Simulation summary

Compound & Symmetry & Case & Method & Remark & Result & expt. \\
\hline
AlAs₄Ga₅N₂ & P3m1, No. 156 & - & DFT-HSE06 & doubtful: it includes the strain energy of another functional's geometry & energy of formation -0.22 eV/atom & - \\
C₂Hf₄InSb & P6̄m2, No. 187 & at 5 GPa & DFT-r2SCAN & - & lattice constant a 3.317 Å; lattice constant c 14.14 Å; density 12.01 g/cm³; mean distance to the nearest neighbour 2.450 Å; shortest distance from Sb to its first shell of neighbours 2.954 Å; longest distance from Sb to its first shell of neighbours 3.317 Å & - \\
Cs₂F₅In & P4/mmm, No. 123 & - & DFT-r2SCAN & - & volume 23.5 Å³/atom & - \\
Ga5Al2As5Sb2 & R3m & - & PET-OMAD-S+D3(BJ) (machine-learned potential) & - & elastic constant C44 30.72 GPa; Poisson's ratio (Hill average) 0.273; Vickers hardness (empirical estimate) 5.148 GPa; longitudinal speed of sound in a polycrystal 4.615 km/s; transverse speed of sound in a polycrystal 2.580 km/s; elastic Debye temperature 298.0 K & - \\
η-AuSn4 & Ccce & - & SevenNet-l3i5 (machine-learned potential) & - & volume 26.3 Å³/atom & AuSn4 (Aea2): volume = 24.84 Å³/atom (diffraction) \\
monoclinic tetrathiafulvalene (C₆H₄S₄) & - & (001) plane strained biaxially by +1% & r²SCAN+D4 & doubtful & mean electron mass 1.40 m_e & - \\
C₄H₁₂I₆O₄Ta₂ & P1̄, No. 2 & - & DD-RSH-CAM & - & calculated band gap 3.37 eV & - \\
MnRh₃Sc₂ & P3̄m1, No. 164 & - & SCAN & - & density of states within about 0.2 eV of the Fermi level 0.295 states/eV per atom; spin polarisation near the Fermi level 0.50 %; largest spin moment on one atom 4.070 μB & - \\
chalcopyrite CdGeP₂ & - & I4̄-type ordering & DFT-PBEsol & - & calculated band gap 0.80 eV & CdGeP2 (I-42d): band gap = 1.8 eV \\
BSiTi₃ & Cmcm, No. 63 & in the unit cell of Ti₃SiC & optB88-vdW & - & density of states within about 0.2 eV of the Fermi level 0.713 states/eV per atom & - \\
C₁₆H₁₁ClO & P1, No. 1 & (001) plane strained biaxially by -1% & r²SCAN+D3(BJ) & - & hole mass (harmonic mean over directions) 2.481 m_e; energy relative to the unstrained cell 0.103 meV/atom; mean in-plane stress, positive in tension -0.194 GPa & - \\
In₆IrO₁₂ & R3̄, No. 148 & under uniaxial strain of -0.5% in the [0001] direction & MACE-MPA-0+D3(BJ) (machine-learned potential) & - & volume 12.5 Å³/atom & - \\
CaWO4 & I41/a & - & DFT-PBEsol & - & lattice constant a 5.234 Å; lattice constant c 11.25 Å; density 6.204 g/cm³; mean distance to the nearest neighbour 1.904 Å & a = 5.239, c = 11.378 Å (scheelite, single crystal), density = 6.1 g/cm³ (scheelite, specific gravity) \\
BiNaO₆Ti₂ & P4mm, No. 99 & - & DFT-r2SCAN & - & bulk modulus 73 GPa & - \\
Ru₇W₆ & R3̄m, No. 166 & - & DFT-PBEsol & - & bulk modulus 328 GPa & - \\
AlCuGa₄Te₈ & P4̄2m, No. 111 & under uniaxial strain of -3% in the [001] direction & rVV10 & - & calculated smallest direct gap 0.188 eV & - \\
HfO₃Pb & R3c, No. 161 & - & TASK & - & median energy of the optical transitions 8.291 eV & - \\
HfAlNbN3 & P-3m1 & P-3m1 order with 33% unlike pairs & DFT-r2SCAN & - & energy of formation -1.37 eV/atom & - \\
Sn2SSe3 & Pmn21 & - & r²SCAN+rVV10 & - & volume 25.6 Å³/atom & - \\
Bi₃Cd₄Cs & P4/mmm, No. 123 & - & DFT-HSE06 & doubtful & density of states within about 0.2 eV of the Fermi level 0.091 states/eV per atom & - \\
MgCu2TiSe4 & I-4 & - & HSEsol & - & calculated band gap 1.80 eV & - \\
AuMn₅Pt₄ & P4/mmm, No. 123 & non-spin-polarized & DFT-r2SCAN & - & calculated band gap 0.00 eV & - \\
C₃GeSi₂ & Cm, No. 8 & 36% unlike-species pairs, Cm ordering & DFT-r2SCAN & - & energy relative to the Cm order with 50% unlike pairs 5.126 meV/atom & - \\
BeOsSi & I4mm, No. 107 & - & SevenNet-l3i5+D3(BJ) (machine-learned potential) & - & bulk modulus 291 GPa & - \\
wadsleyite-type O₄SiZn₂ & - & - & DFT-HSE06 & - & volume 10.0 Å³/atom & volume = 9.90 Å³/atom (diffraction) \\
Al₅S₄Si & I4/m, No. 87 & - & WC & - & density of states within about 0.2 eV of the Fermi level 0.253 states/eV per atom & - \\
Fe₃Ni₂ & R3̄m, No. 166 & - & SCAN+rVV10 & - & density of states within about 0.2 eV of the Fermi level 0.884 states/eV per atom; spin polarisation near the Fermi level -68.87 %; largest spin moment on one atom 2.836 μB & Fe0.6Ni0.4 (alloy, Fm-3m): ordered moment = 2.44 μB (polycrystal, for Fe, 298 K, disordered, neutron scattering) \\
HfMo₂O₁₀Ti & P1̄, No. 2 & uniaxial ε_[001] = +2.4%, ε⊥ = 0 & DFT-PBEsol & doubtful & hole mass (harmonic mean over directions) 0.674 m_e & - \\
BaCd₃O₆Sr₂ & C2, No. 5 & - & MACE-MPA-0 (machine-learned potential) & - & lowest optical phonon at the zone centre (negative if imaginary) 24.76 cm⁻¹ & - \\
Pt5PdZn4 & P4/mmm & - & PBEsol+DMFT & - & largest lasting moment of a d shell in the paramagnet 0.054 μB; largest instantaneous moment of a d shell 0.746 μB; mass enhancement of the quasiparticles 1.031 & - \\
Co3Al2 & P4/mmm & +1% biaxial strain in the (001) plane & DFT (LDA) & - & net moment 0.37 μB/atom & - \\
Cd₃Mg₃S₄Se₂ & C2/m, No. 12 & - & DFT-PBEsol & - & volume 19.6 Å³/atom & - \\